Simulation summary

In experiments on Rb2ZrCl4Br2 (alloy, Fm-3m), the optical gap is 3.78 eV (optical band gap). GAM predicts that Rb₂ZrCl₄Br₂ (space group I4/mmm) has a calculated direct band gap of 3.034 eV.
r2SCAN meta-GGA gives Ir₂GeSb (space group Pmc2₁) a calculated energy band gap of 0.00 eV.
r2SCAN meta-GGA gives MnInAl (space group P4₂/mmc) (remark: not the ground state; doubtful) an enthalpy of formation of -0.02 eV atom⁻¹.
DFT (PBEsol) predicts that Rh₆As₃P (space group Fmm2) has a cell volume per atom of 14.8 Å³/atom.
DFT (PBEsol) gives NaAuBaTeSe (space group P2) (-2.4% uniaxial strain along [010], other dimensions held) an E_strain of 2.234 meV atom⁻¹ and an axial stress under uniaxial loading (tensile positive) of -0.954 GPa.
MACE-MPA-0 (machine-learned potential) gives Zn₂PtO₄ (space group Cmmm) a bulk modulus B_0 of 114 GPa.
HISS predicts that SrLaAuSTe₂ (space group Cmcm) has a calculated energy band gap of 1.69 eV.
Hartree-Fock predicts that CsRb3Co2O4 (space group Amm2) has a total magnetic moment per atom of 0.60 μ_B/atom.
DFT (PBEsol) gives Nb₂Ni (space group P6₃/mmc) an electronic DOS in a window of about ±0.2 eV centered on the Fermi energy of 1.337 states/eV per atom, a Hill shear modulus of 44.17 GPa, an isotropic Young's modulus in the Voigt–Reuss–Hill (VRH) scheme of 123.2 GPa, a Poisson's ratio from the Hill-averaged bulk and shear moduli of 0.395, a polycrystalline P-wave velocity of 5.345 km/s and a transverse acoustic velocity v_T in polycrystalline form of 2.225 km/s.
DFT (PBEsol) gives Cu₂SiO₃ (space group Imm2) a cell volume per atom of 10.6 Å³/atom.
r2SCAN meta-GGA gives LiF₂ (space group P1̄) (remark: without LO-TO splitting) an ω_max(Γ) of 839 cm^-1.
DFT-LDA predicts that CsGaGeSeS3 (space group P1) has an electron effective mass of 0.35 mₑ.